Formula  Symmetry  System  Functional  Remark  Result  experiment
Ga3Al2P2As3  Imm2  Fe substituting for Ga (site 2 of 2), 16.7% Fe  PBEsol  doubtful: the moment doesn't fit the electron count, so bands are partly filled on this k-mesh  cell spin magnetic moment 3.906 μB; maximum atom-resolved spin moment 2.890 μB  -
CsScBrCl2  P4/mmm  -  PBE  doubtful: the cell and its end members may not have kept one structure  excess enthalpy over a mechanical mixture of Pm-3m CsScBr3 and Pm-3m CsScCl3 5.993 meV per atom  -
TaSiC2  P6_3mc  (10-10) slab, 8.3 Å slab  PBEsol  doubtful: it includes the strain energy of another functional's geometry  E_surf 1.91 J/m2  -
KLiTaNbO6  R3  -  r2SCAN  -  formation energy from the elements -2.80 eV/atom  -
wurtzite indium phosphide  P6_3mc  -  MACE-MPA-0 (machine-learned potential)  -  mean atomic volume 26.7 Å3/atom  InP (F-43m): volume 25.41 Å³/atom (diffraction)
silver bifluoride  R-3m  (11-20) slab, 3.7 Å slab  HSE06@PBE  -  electron affinity 3.49 eV  -
In4GaAlN6  P3m1  -  PET-OMat-S (machine-learned potential)  -  formation energy from the elements -0.22 eV/atom  -
B2 cesium iodide  -  (110) slab, 6.4 Å slab  PBEsol  -  calculated E_gap 3.54 eV  CsI (B2 (CsCl type), Pm-3m): band gap 6.4 eV (at zero pressure)
face-centered cubic aluminum  -  neutral vacancy (V_Al), 27-atom simulation cell, with respect to the elemental phases  r2SCAN  doubtful  defect formation energy 0.71 eV  Al (Fm-3m): vacancy formation energy 0.67 eV (monovacancy)
Ga3Al2N5  Cm  neutral Ga vacancy (site 1 of 3), 30-atom cell  r2SCAN  -  cell spin magnetic moment 3 μB; maximum atom-resolved spin moment 0.489 μB  -
In2GaAl2P5  Cm  -  PBEsol  -  bulk modulus K 78 GPa  -
Sb2S3  R-3m  sheet, 3 layers  PBE+D3(BJ)  -  energy of cleavage 0.36 J/m2  -
cubic silver oxide  Pn-3m  (111) slab, 8.2 Å slab  PBEsol  -  valence band maximum below the vacuum level 5.14 eV  -
CuCrSe2  R3m  (11-20) surface, 3.6 Å film  r2SCAN  -  N(E) within ~0.2 eV of E_F 0.398 states/eV per atom; spin polarization P close to the Fermi level 100 %; maximum atom-resolved spin moment 3.246 μB  -
lithium metagermanate  Cmc2_1  (100) slab, 4.8 Å slab  LAK  doubtful: it includes the strain energy of another functional's geometry  E_surf 0.74 J/m2  -
Co2Cu  C2/m  -  LDA  -  magnetic moment per atom 0.95 Bohr magnetons per atom  -